Calculated properties

- Mn2ZnTe4 [Fd-3m], +0.8% isotropic strain within the (110) plane: SevenNet-l3i5 (machine-learned potential) volume 27.6 Å3/atom
- Mn3TeO6 [R-3], +2% biaxial strain in the (0001) plane: DFT-PBE (remark: not the ground state) strain perpendicular to the (0001) plane -2.143 %
- Sr2RuSnO6 [I4/m], -2.4% uniaxial strain along [100]: vdW-DF-C09 (remark: not the ground state) net magnetization 0.20 μB per atom
- ordered Sc0.5Al0.5N [R-3m]: DFT-r2SCAN ρ_calc 4.213 g cm⁻³, mean nearest-neighbor separation 2.127 Å, length of lattice vector a 3.032 Å, c 29.69 Å, mean distance between the aluminum site and the 6 closest atoms 2.089 Å
- HfPtSi [Pnma], on the lattice of TiPtSi: DFT-PBEsol near-Fermi-level density of states (DOS, window half-width ≈ 0.4 eV) 0.205 states/eV per atom
- CuSrOS [Pmmm]: MACE-MPA-0 (machine-learned potential) ΔHf -1.26 eV per atom
- filled skutterudite Fe4LaSb12: DFT-PBE length of lattice vector a 9.184 Å [experiment: a = 9.14 Å (powder, X-ray diffraction)]
- ordered Ge0.125Si0.875C [P3m1]: GLLB-SC effective mass of electrons 0.35 m₀
- LaCuAg2Cl6 [Fm-3m], at 2 GPa: PBE+D3 (remark: doubtful) near-Fermi-level density of states (DOS, window half-width ≈ 0.2 eV) 0.325 states/eV per atom
- tungsten triselenide (WSe3) [P-421m]: DFT-PBE (remark: without LO-TO splitting) highest-frequency Γ mode without LO–TO splitting 348 cm-1
- HfWO5 [Pmc21], on the lattice of TiWO5: WC computed smallest direct gap 1.035 eV
- YP [Fm-3m]: DFT-PBEsol near-Fermi-level density of states (DOS, window half-width ≈ 0.2 eV) 0.115 states/eV per atom, Hill shear modulus 62.13 GPa, E_VRH 152.2 GPa, C11 222.6 GPa, C12 27.11 GPa, C44 45.50 GPa
- T-lanthanum cuprate [I4/mmm], +2% [001] uniaxial strain, lateral dimensions fixed: DFT-r2SCAN near-Fermi-level density of states (DOS, window half-width ≈ 0.2 eV) 0.139 states/eV per atom, strain-induced change in total energy 4.148 meV atom⁻¹, tension-positive uniaxial stress 5.208 GPa
- tetragonal tungsten monoboride, -1% strain applied along the [110] axis: DFT-PBEsol strain-induced change in total energy 2.004 meV atom⁻¹, tension-positive uniaxial stress -6.049 GPa
- HgZnSe2 [P3m1], -1% biaxial strain in the (0001) plane: Stillinger-Weber (force field) volume 25.0 Å3/atom
- Al2MgCGe [P3m1], -2.4% strain applied along the [0001] axis: DFT-PBE computed Eg 0.00 eV
- NbHf3O8 [P-4m2], -2% isotropic strain within the (001) plane: DFT-r2SCAN computed Eg 0.00 eV
- CuPt-type GaAs0.5Sb0.5: DFT-r2SCAN (remark: doubtful) near-Fermi-level density of states (DOS, window half-width ≈ 0.2 eV) 0.010 states/eV per atom
- gamma-GaSe [R3m], -2% biaxial strain in the (0001) plane: optB88-vdW effective mass of electrons 0.11 m₀ [experiment: unstrained GaSe (phase not stated): electron mass 1.6 m_e (along c)]
- ordered W0.75Mo0.25O3 [I4mm], +1.2% isotropic strain within the (001) plane: SevenNet-l3i5 (machine-learned potential) volume 14.7 Å3/atom
- PbZrO3 [Pnma], +2% uniaxial strain along [010]: DFT-PBEsol volume 14.0 Å3/atom [experiment: unstrained PbZrO3 (Pbam): volume 14.27 Å³/atom (100 K, diffraction)]
- AlCuNBr [I212121], under biaxial strain of +1.6% in the (001) plane, other dimensions fixed: DFT-PBEsol strain-induced change in total energy 5.862 meV atom⁻¹, average in-plane stress (tensile positive) 3.603 GPa
- In3P2Sb [I-4m2]: WC wavenumber of the lowest-lying optical phonon at the Brillouin zone centre (negative if imaginary) 41.75 cm-1
- GaPtMn [P63/mmc], -2.4% isotropic strain within the (0001) plane: optB86b-vdW net magnetization 1.13 μB per atom [experiment: unstrained GaPtMn (Ni2In type, P63/mmc): saturation moment per atom 1.05 μB (powder, magnetometry)]